Computed values

## vacancy-ordered double perovskite PdRb₂Cl₆
HSEsol results
calculated direct gap E_g^dir: 2.51 eV
D_calc: 3.37 g/cm^3
E_hull (compound itself excluded from the hull): -55 meV per atom

## Ra2ScNbO6 (I4/mmm)
HSE06 results
calculated direct gap E_g^dir: 4.20 eV

## NiNa₂P₂ (Cmcm)
HSE06 results
calculated direct gap E_g^dir: 1.28 eV

## Ta₂Hf₄O₁₃ (C2)
HSE06 results
calculated direct gap E_g^dir: 4.95 eV
D_calc: 10.58 g/cm^3
E_hull (compound itself excluded from the hull): 23 meV per atom

## RuPSe (P21/c)
r2SCAN+rVV10 results
calculated direct gap E_g^dir: 1.57 eV

## Mn₂O₅P (C2/c)
r2SCAN+U results
calculated direct gap E_g^dir: 0.90 eV

## LiMgAlH6 (P-31c)
HSE06 results
calculated direct gap E_g^dir: 4.93 eV

## CuBaSb (P6₃/mmc)
r2SCANh results
calculated direct gap E_g^dir: 0.86 eV
D_calc: 6.10 g/cm^3

## Ca3CrN3 (Cmcm)
HSE06 results
calculated direct gap E_g^dir: 1.71 eV

## NaKO (P4̄3m)
r2SCANh results
calculated direct gap E_g^dir: 3.24 eV
D_calc: 2.48 g/cm^3
E_hull (compound itself excluded from the hull): 60 meV per atom

## Y3ScO6 (R3)
HSE06 results
calculated direct gap E_g^dir: 6.26 eV

## Mg₄TlAsSe₄ (R3m)
HSE06 results
calculated direct gap E_g^dir: 0.82 eV

## Bi₂AgSbO₆ (R3)
HSE06 results
calculated direct gap E_g^dir: 3.97 eV

## cubic RbGeI₃
HSE06 results
calculated direct gap E_g^dir: 0.63 eV

## W₂Sr₃O₈F₂ (P1̄)
HSE06 results
calculated direct gap E_g^dir: 6.14 eV

## Cs2AgCeI6 (Fm-3m)
r2SCAN+U results
calculated direct gap E_g^dir: 2.03 eV

## V₂FeSe₄ (Cm)
r2SCAN results
calculated direct gap E_g^dir: 0.26 eV

## Cu5BSe4 (I-42m)
HSE06 results
calculated direct gap E_g^dir: 0.91 eV

## Se (R3̄)
HSE06 results
calculated direct gap E_g^dir: 2.28 eV
measured: Se (P3221): smallest direct gap = 1.95 eV (at an unstated temperature)

## Zn₂NaRbSb₂ (P3̄m1)
HSE06 results
calculated direct gap E_g^dir: 1.34 eV

## Ba2SrHf2O7 (I4/mmm)
r2SCANh results
calculated direct gap E_g^dir: 5.10 eV
calculated band-gap energy (incl. SOC): 4.96 eV
D_calc: 7.44 g/cm^3
E_hull (compound itself excluded from the hull): 37 meV per atom

## Cd₆Cs₂Te₇ (P3̄)
HSE06 results
calculated direct gap E_g^dir: 2.07 eV

## cubic Na3Sb (Fm-3m)
HSE06 results
calculated direct gap E_g^dir: 1.15 eV
measured: Na3Sb (hexagonal, P63/mmc): band gap = 1.1 eV (n-type photocathode)

## Co₂ZnS₄ (Fd3̄m)
HSE06 results
calculated direct gap E_g^dir: 2.50 eV

## BiAgS₂ (R3̄m)
HSE06 results
calculated direct gap E_g^dir: 1.86 eV

## Hf₂BiRbO₆ (R3)
HSEsol results
calculated direct gap E_g^dir: 5.10 eV
D_calc: 8.78 g/cm^3

## BaSiO₃ (Cmc2₁)
PBE0 results
calculated direct gap E_g^dir: 6.50 eV
D_calc: 4.36 g/cm^3
E_hull (compound itself excluded from the hull): 32 meV per atom
measured: BaSiO3 (P212121): density = 4.4 g/cm³ (given as specific gravity)

## Mg5Po3Te2 (Cmc21)
HSE06 results
calculated direct gap E_g^dir: 2.38 eV

## CrRb₂O₄ (P3̄m1)
r2SCAN+U results
calculated direct gap E_g^dir: 3.46 eV

## Li3LaAs2 (P-3m1)
HSE06 results
calculated direct gap E_g^dir: 1.36 eV

## SnLaF₇ (Pmmn)
r2SCAN results
calculated direct gap E_g^dir: 5.65 eV

## MgBaSi (Pnma)
HSE06 results
calculated direct gap E_g^dir: 0.35 eV